B2 AuCd: calculated and measured properties

Formation energy
- calculated, PET-MAD-S 1.6 (machine-learned potential): -0.203 eV/atom
- calculated, the RPA on formation and cohesion (on PBEsol's orbitals): -0.22 eV/atom
- calculated, DFT (PBE): -0.192 eV/atom
- calculated, DFT (PBEsol): -0.202 eV/atom
- calculated, PET-OMat-S (machine-learned potential): -0.176 eV/atom
- calculated, DFT-LDA: -0.207 eV/atom
- calculated, r2SCAN meta-GGA: -0.209 eV/atom
- expt.: -37.8 kJ/mol, or -0.196 eV/atom (formation enthalpy)

C11
- calculated, PET-OMat-S (machine-learned potential): 88.17 GPa
- calculated, PBE+D3(BJ): 109.1 GPa
- calculated, PET-MAD-S 1.6 (machine-learned potential): 103.1 GPa
- calculated, rVV10: 90.5 GPa
- calculated, DFT-LDA: 134.9 GPa
- calculated, r2SCAN meta-GGA: 105.2 GPa
- calculated, SevenNet-l3i5 (machine-learned potential): 78.2 GPa
- calculated, BLYP: 93.94 GPa
- calculated, DFT (PBEsol): 116.3 GPa
- calculated, DFT (PBE): 91.74 GPa
- expt.: 90.3 GPa (bcc, single crystal, ordered)

C44
- calculated, BLYP: 36.78 GPa
- calculated, rVV10: 35.64 GPa
- calculated, SevenNet-l3i5 (machine-learned potential): 11.48 GPa
- calculated, PBE+D3(BJ): 53.48 GPa
- calculated, PET-MAD-S 1.6 (machine-learned potential): 35.22 GPa
- calculated, r2SCAN meta-GGA: 42.94 GPa
- calculated, PET-OMat-S (machine-learned potential): 32.98 GPa
- calculated, DFT (PBEsol): 51.98 GPa
- calculated, DFT (PBE): 39.11 GPa
- calculated, DFT-LDA: 55.11 GPa
- expt.: 43.9 GPa (bcc, ordered, single crystal)

C12
- calculated, r2SCAN meta-GGA: 105 GPa
- calculated, BLYP: 93.55 GPa
- calculated, rVV10: 90.33 GPa
- calculated, SevenNet-l3i5 (machine-learned potential): 90.79 GPa
- calculated, DFT-LDA: 134 GPa
- calculated, PET-MAD-S 1.6 (machine-learned potential): 98.96 GPa
- calculated, DFT (PBEsol): 118.1 GPa
- calculated, PBE+D3(BJ): 112.3 GPa
- calculated, PET-OMat-S (machine-learned potential): 86.44 GPa
- calculated, DFT (PBE): 92.27 GPa
- expt.: 82.9 GPa (bcc, single crystal, ordered)

Lattice constant a
- calculated, r2SCAN meta-GGA: 3.353 Å
- calculated, DFT (PBEsol): 3.321 Å
- calculated, DFT (PBE): 3.387 Å
- expt.: 3.312 Å (β, bcc, phase stable above 100 °C)
- expt.: 3.34 Å (CsCl type)
- expt.: 3.32 Å (diffraction)
- expt.: 3.323 Å (β1 (B2), stable above 60-80 °C)

Volume
- calculated, PET-MAD-S 1.6 (machine-learned potential): 18.83 Å³/atom
- calculated, rVV10: 19.84 Å³/atom
- calculated, DFT (PBE): 19.42 Å³/atom
- calculated, RPBE: 20.14 Å³/atom
- calculated, BLYP: 19.95 Å³/atom
- calculated, r2SCAN meta-GGA: 18.83 Å³/atom
- calculated, AM05: 18.3 Å³/atom
- calculated, PET-OMat-S (machine-learned potential): 19.5 Å³/atom
- calculated, revPBE: 19.78 Å³/atom
- calculated, PBE+D4: 18.62 Å³/atom
- calculated, DFT (PBEsol): 18.29 Å³/atom
- calculated, r2SCAN+rVV10: 18.67 Å³/atom
- calculated, DFT-LDA: 17.69 Å³/atom
- calculated, PET-OMAD-S (machine-learned potential): 18.25 Å³/atom
- expt.: 18.30 Å³/atom (diffraction)